TaSbSe5 (Pm), P = 12 GPa | LDA | electronic DOS in a window of about ±0.2 eV centered on the Fermi energy 0.426 states/eV per atom
Ta2Si3C2Ge3 (R3m) | r2SCAN | ρ_calc 7.166 g/cc | average nearest-neighbor distance 2.168 Å | unit cell dimension a 3.209 Å | lattice parameter c 53.64 Å | average first-shell bond length around the Ta site 2.415 Å
Y2Bi2AsCl (P3m1) | r2SCAN+D3(BJ) | formation energy -0.8 eV/atom
YScN2 (P4/mmm) | LDA | B_0 199 GPa
InGa3O6 (Cm) | PBE | computed min. direct gap 1.902 eV; vs measured: In0.5Ga1.5O3 (alloy, monoclinic beta-Ga2O3 type (dominant), C2/m): band gap = 4.55 eV (film)
B1 barium sulphide | PBE | mean clamped-ion dielectric constant 4.808 | static refractive index n(0) averaged over directions 2.193 | birefringence (n_e − n_o) 0.000; vs measured: electronic permittivity = 4.64 (rock-salt), refractive index = 2.155 (at 589 nm)
rocksalt yttrium arsenide | PBEsol | electronic DOS in a window of about ±0.2 eV centered on the Fermi energy 0.117 states/eV per atom | G_Hill 54.01 GPa | isotropic Young's modulus in the Voigt–Reuss–Hill (VRH) scheme 133.1 GPa | C11 200.2 GPa | C12 24.04 GPa | C44 38.51 GPa
Y2ZnP2Br2 (R3m) | LDA | formation energy -1.3 eV/atom
PbReS2Se2 (P3m1) | rev-vdW-DF2 | ρ_calc 7.616 g/cc | average nearest-neighbor distance 2.594 Å | unit cell dimension a 3.656 Å | lattice parameter c 11.59 Å | mean distance between the lead site and the 6 closest atoms 2.752 Å
tetragonal perovskite strontium hafnate | PBEsol (remark: doubtful) | lattice parameter c 8.250 Å
MgO2 (R-3m), +5.4% shear strain between [1-100] and [0001] | HSE06@PBE | computed min. direct gap 4.537 eV; vs measured: MgO2 (Pa-3): optical gap = 4.41 eV (nanostructure, UV-Vis absorption)
alpha-silicon nitride (P31c), +2.4% biaxial strain parallel to (11-20), zero out-of-plane strain | HSE06@PBE | computed min. direct gap 5.920 eV; vs measured: unstrained Si3N4 (P31c): optical gap = 5.6 eV (powder, diffuse reflectance edge)
Hf5NbN6 (P2/m) | r2SCAN | atomic volume 11 Å^3/atom
Hf6O (P-31m) | PBEsol | electronic DOS in a window of about ±0.2 eV centered on the Fermi energy 0.520 states/eV per atom
LiMnVF6 (P4_2nm), (110) biaxial strain, ε = -1.5% | r2SCAN | electronic DOS in a window of about ±0.4 eV centered on the Fermi energy 0.376 states/eV per atom | spin polarization near the Fermi level 100 % | maximum local spin moment 4.567 μ_B | E(ε) − E(0) 3.500 meV per atom | mean in-plane stress σ_∥ (positive = tensile) -2.944 GPa
half-Heusler TiCoAs (F-43m), P = 10 GPa | r2SCAN+rVV10 (remark: without LO-TO splitting) | highest phonon wavenumber at q = 0 (without LO–TO splitting) 322 cm-1
Mg4HfTiO8 (P222_1) | r2SCAN | atomic volume 11 Å^3/atom
lanarkite (Pb2SO5), +2% biaxial strain parallel to (001), zero out-of-plane strain | r2SCAN | average nearest-neighbor distance 1.794 Å | minimum first-shell coordination distance d_min of S 1.481 Å | longest S bond length in the first coordination shell 1.489 Å
AgAu3S2 (C2/m) | r2SCAN | m_e* 0.29 m_0
InGa3Al2P6 (P3m1) | TPSS | directional harmonic mean hole mass ⟨1/m_h*⟩⁻¹ 0.355 m_0
Ge3Si (C2/m), (100) biaxial strain, ε = -1.6% | GFN1-xTB (tight binding) | E(ε) − E(0) 5.853 meV per atom | mean in-plane stress σ_∥ (positive = tensile) -2.500 GPa
PbSnAsBi (R3m) | PET-MAD-S 1.6 (machine-learned potential) (remark: without LO-TO splitting) | highest phonon wavenumber at q = 0 (without LO–TO splitting) 166 cm-1
SnGeO4, 2D form, uniaxial Δa/a_0 = -0.8%, with a the shortest lattice vector | PBE | E(ε) − E(0) 0.780 meV per atom | uniaxial stress (tension positive) -1.002 N/m
Sn4S7Se (Pm) | PET-OMAD-S+D3(BJ) (machine-learned potential) | atomic volume 21 Å^3/atom